Computed values

Crystal  Space group  Case  measured  Functional  Remark  Result
LaScH$_4$  R$\bar{3}$m, No. 166  -  -  PET-OMat-S (machine-learned potential)  -  single-crystal elastic constant C44 35.18 GPa
t-tellurium  -  (0001) slab, film thickness 15.9 Å  Te (P3121): work function = 4.95 eV  PBEsol  -  work function φ 4.46 eV
Al$_5$P$_3$As$_2$  R3m, No. 160  (11$\bar{2}$0) slab, film thickness 7.9 Å  -  HSE06  -  theoretical band-gap energy 1.94 eV
ScHf$_3$  P6$_3$/mmc, No. 194  (0001) slab, film thickness 5.0 Å  -  PBE  -  mean NN distance 2.925 angstrom; slab thickness between the outermost nuclei 2.739 angstrom; minimum nearest-neighbour distance 2.890 angstrom
delta-tungsten mononitride  -  (11$\bar{2}$0) slab, film thickness 11.5 Å  -  WC  doubtful: it includes the strain energy of another functional's geometry  specific surface energy 2.20 J/m^2
β-YPS  C2/m, No. 12  (110) slab, film thickness 10.8 Å  -  HSE06@PBE  -  theoretical band-gap energy 5.85 eV
indium gallium aluminum antimonide (InGaAl2Sb4)  #121  -  -  PBEsol  -  ΔH$_f$ -0.10 eV atom⁻¹
InGaAsSb  R3m, No. 160  (11$\bar{2}$0) slab, film thickness 8.5 Å  -  PBE  -  electron affinity (EA) 3.88 eV
ZrTiNbN3  I4mm  neutral N vacancy (next to 1 Nb, 4 Ti and 1 Zr), under -1% of biaxial strain in the (001) plane, 30-atom cell, from the pure elements  -  PBE  -  energy of formation 2.31 eV
Al$_2$Cu  C2/m, No. 12  neutral C at an interstitial site ($\mathrm{C_{i}}$), supercell of 36 atoms, under aluminum-rich conditions  -  MACE-MPA-0 (machine-learned potential)  -  energy of formation 1.02 eV
In$_2$SeS  R3m, No. 160  -  -  PBE+D3(BJ)  -  lattice parameter a 3.953 angstrom; lattice constant c 24.45 angstrom
InAlP$_2$  P$\bar{4}$m2, No. 115  neutral P vacancy defect ($\mathrm{v_{P}}$) (next to 4 Al), 32 atoms per supercell  -  r2SCAN  doubtful  total magnetization of the cell 0.999 μB